First-principles data

formula & space group & system & experimental value & method & remark & result \\
\hline
CsHgSbSe$_{3}$(001) & #36 & - & - & r²SCAN & may be polar & surface energy γ 0.51 J m-2 \\
Hf$_{7}$SiO$_{16}$ & #1 & - & - & SCAN & - & ρ$_{calc}$ 9.57 g/cm³ \\
K4CrO4 & P-1 & - & - & r²SCAN & the magnetic order is undecided & maximum atomic magnetic moment μ$_{max}$ 1.49 μ_B; magnetization 0.00 T; magnetic energy difference ΔE = E$_{other}$ − E$_{FM}$ (lowest-energy other order) 0.0 meV per magnetic atom \\
InAl$_{15}$C$_{8}$S$_{8}$ & #5 & - & - & r²SCANh & - & E$_{f}$ -0.69 eV/atom \\
Sr$_{4}$TiN$_{4}$ & #2 & - & - & the study of doping limits (r²SCAN, against HSE06's band edges) & - & E$_{CBM}$ − E$_{pin}$ for n-type doping -0.33 eV; VBM-referenced Fermi energy at the hole-doping limit 0.33 eV; lower of the n-type and p-type doping limits -0.33 eV \\
spinel Ni$_{2}$GeO$_{4}$ & - & - & - & r²SCAN (on a learned potential's structures, which DFT didn't relax again where its forces were small, with any size correction from that potential's own relaxations) & - & lowest energy barrier for long-range migration of interstitial Cu 0.168 eV \\
Ag2GaBSe4 & I-4 & - & - & HSEsol & - & calculated E$_{gap}$ 1.96 eV \\
Y$_{2}$InSe & #63 & - & - & r²SCAN+rVV10 & - & ρ$_{calc}$ 6.00 g/cm³; decomposition energy (negative if stable) -8 meV/atom; E$_{coh}$ 4.86 eV/atom; DOS at E$_{F}$ 0.44 per eV per atom \\
CdZnS$_{2}$ & #115 & - & - & r²SCAN+rVV10 & - & bulk elastic modulus 71 GPa \\
orthorhombic LaInO3 & Pnma & - & volume 13.97 Å³/atom (295 K, diffraction) & r²SCAN, at 300 K with vibrations & - & equilibrium volume at 300 K (r2SCAN + phonons) 14.22 Å^3/atom \\
SrLaScTiO$_{6}$ & #7 & nonmagnetic calculation & - & r²SCAN & - & bulk elastic modulus 175 GPa \\
RbFe$_{2}$P$_{2}$ & #139 & - & - & r²SCAN & - & E$_{f}$ -0.50 eV/atom \\
TiBe$_{8}$Si$_{7}$As$_{4}$P$_{12}$ & #1 & - & - & HSE06 & - & calculated E$_{gap}$ 1.72 eV \\
ZrSnO3 & R-3 & - & - & r²SCAN & - & ρ$_{calc}$ 4.70 g/cm³; decomposition energy (negative if stable) 132 meV/atom; E$_{coh}$ 6.14 eV/atom \\
Zr$_{6}$P$_{2}$O & #12 & - & - & r²SCAN & - & E$_{f}$ -1.44 eV/atom \\
Ag$_{2}$PbGeS$_{4}$ & #40 & neutral S vacancy & - & r²SCAN & - & net moment change per monovacancy (ΔM$_{vac}$) 0.00 μ_B \\
Er5Pt2Bi & I4/mcm & - & - & r²SCAN+rVV10 & - & volume 24.7 Å^3/atom \\
FeIr$_{3}$ & #221 & - & - & r²SCAN & - & shear modulus μ 162 GPa; elastic modulus (E) 414 GPa \\
Ba2YO4 & I4/mmm & - & - & r²SCAN & - & net magnetic moment μ 0.14 μ_B/atom \\
Cu$_{3}$NbSe$_{2}$S$_{2}$ & #35 & - & - & HSE06 & - & calculated E$_{gap}$ 2.32 eV \\
NaBa$_{3}$BiO$_{6}$ & #167 & - & - & HSE06 & - & calculated E$_{gap}$ 3.52 eV \\
La17FeSn6O36 & P1 & - & - & r²SCAN & - & E$_{f}$ -3.04 eV/atom \\
LuWO$_{4}$ & #13 & - & - & r²SCAN & - & E$_{f}$ -2.92 eV/atom \\
Pu$_{8}$P$_{4}$HCl$_{8}$ & #160 & - & - & r²SCAN+rVV10 & the magnetic order is undecided & net magnetic moment μ 0.00 μ_B/atom \\
BaSi2 & P4332 & (520) surface & - & r²SCAN & - & surface energy γ 0.75 J m-2 \\
V$_{64}$NiAl$_{31}$C$_{32}$ & #187 & - & - & r²SCAN & - & volume 11.8 Å^3/atom \\
La$_{2}$Mg$_{2}$GeO$_{7}$ & #113 & - & - & r²SCAN & - & net magnetic moment μ 0.00 μ_B/atom \\
LaYCu3 & Cmcm & - & - & r²SCAN & - & shear modulus μ 18 GPa; elastic modulus (E) 49 GPa \\
inverse trirutile Cr$_{2}$WO$_{6}$(001) & - & - & - & r²SCAN+U & - & surface energy γ 1.66 J m-2 \\
Tl2CdGeTe4 & I-42m & (110) surface & - & r²SCAN+rVV10 & about 1.0 eV more on a face of like energy & semilocal EA 3.84 eV; ionization energy (IE) calculated with a semilocal XC functional 4.30 eV \\
Co$_{8}$GaO$_{4}$(PO$_{4}$)$_{3}$F$_{4}$ & #1 & - & - & r²SCAN+U & - & shear modulus μ 49 GPa; elastic modulus (E) 129 GPa \\
Co$_{5}$Si(130) & #59 & - & - & r²SCAN & - & workfunction 4.97 eV \\